Computed values

DFT-LDA run on cubic YGa3 (space group #221), keeping the YAl3 lattice finished: Poisson's ratio (Hill average) = 0.262, longitudinal speed of sound in a polycrystal = 4.503 km/s, transverse speed of sound in a polycrystal = 2.556 km/s, elastic Debye temperature = 321.6 K
PET-OMat-S (machine-learned potential) run on tetragonal Cr3P (space group #121) finished: volume = 11.5 Å³ per atom
r²SCAN run on monoclinic Sn6PbSi3 (space group #8) finished: volume = 30.6 Å³ per atom
GGA-PBE run on Pb2ZrSnO6 (space group Amm2) finished: volume = 14.6 Å³ per atom
rev-vdW-DF2 run on rhombohedral NiClBr (space group #160) finished: largest spin moment on one atom = 1.381 μB
HSE06@PBE run on orthorhombic Ta2O5 (ditantalum pentoxide) (space group #65), under 7.5 GPa pressure finished: calculated smallest direct gap = 4.631 eV [experiment: Ta2O5 (Amm2) at ambient pressure: band gap = 4.0 eV (powder, diffuse reflectance)]
GGA-PBE run on hexagonal CdZn2O3 (space group #186) finished: volume = 13.9 Å³ per atom
PBE+D3 run on rhombohedral MgZn5O6 (space group #146) (remark: doubtful: it includes the strain energy of another functional's geometry) finished: energy of formation = -1.65 eV per atom
rigid-ion Morse (force field) run on TiSiO4 (space group Cmmm), +0.5% biaxial strain in the (010) plane (remark: without LO-TO splitting) finished: top optical phonon = 945 cm⁻¹
GGA-PBEsol run on monoclinic InScAlN3 (space group #4) (remark: doubtful) finished: hole mass (harmonic mean over directions) = 1.753 m_e
r²SCAN run on marcasite-type osmium diphosphide (space group #58), ε_[100] = -1%, uniaxial finished: volume = 14.7 Å³ per atom [experiment: unstrained OsP2 (Pnnm): volume = 14.64 Å³/atom (diffraction)]
HSE06@PBE run on HfZrCl8 (space group P2), +1.5% biaxial strain in the (001) plane finished: calculated band gap = 5.25 eV
MACE-MPA-0 (machine-learned potential) run on rhombohedral Ag3BiO3 (space group #161) finished: elastic constant C44 = 6.88 GPa, Poisson's ratio (Hill average) = 0.386, longitudinal speed of sound in a polycrystal = 1.992 km/s, transverse speed of sound in a polycrystal = 0.859 km/s, elastic Debye temperature = 109.9 K
GGA-PBE run on orthorhombic Ca2Ni2ZnPb6 (space group #63) finished: lattice constant a = 6.567 Å, lattice constant b = 26.98 Å, lattice constant c = 6.570 Å
optB88-vdW run on 2H-SiC (space group P63mc) (remark: doubtful: it includes the strain energy of another functional's geometry) finished: energy of formation = -0.27 eV per atom [experiment: SiC (F-43m): formation enthalpy = -73.1 kJ/mol (give or take 0.033, at 298 K)]
PET-OMat-S (machine-learned potential) run on rhombohedral Li16Nb2N8O (space group #148) finished: volume = 9.7 Å³ per atom
SevenNet-l3i5 (machine-learned potential) run on tetragonal ScTaO4 (scandium orthotantalate) (space group #115) (remark: without LO-TO splitting) finished: top optical phonon = 671 cm⁻¹
vdW-DF-C09 run on K2CoTiO4 (space group Pmm2) finished: net moment = 0.01 μB per atom
DFT-LDA run on moschelite (dimercury diiodide) (space group #139) finished: volume = 32.1 Å³ per atom [experiment: volume = 34.92 Å³/atom (150 K, diffraction)]
PET-MAD-S 1.6 (machine-learned potential) run on tetragonal CdSnSSe (space group #123) finished: shear modulus (Hill average) = 27.55 GPa, Young's modulus (Hill average) = 71.63 GPa, elastic constant C11 = 100.3 GPa, elastic constant C12 = 57.74 GPa, elastic constant C13 = 29.34 GPa, elastic constant C33 = 105.2 GPa
PBE0@PBE run on rhombohedral NaAsF6 (sodium hexafluoroarsenate(V)) (space group #148) finished: calculated band gap = 8.55 eV
DFT-LDA run on B6N5P (space group Cm), +2.4% biaxial strain in the (001) plane finished: mean electron mass = 0.45 electron masses
PBE+D3(BJ) run on monoclinic Cd2ZnCl6 (space group #12) finished: volume = 23.9 Å³ per atom
SCAN run on Rh2O3(II)-type diindium trioxide, under biaxial strain of +1% in the (001) plane finished: calculated band gap = 1.38 eV [experiment: unstrained In2O3 (cubic bixbyite, Ia-3): band gap = 2.7 eV (single crystal, photoemission)]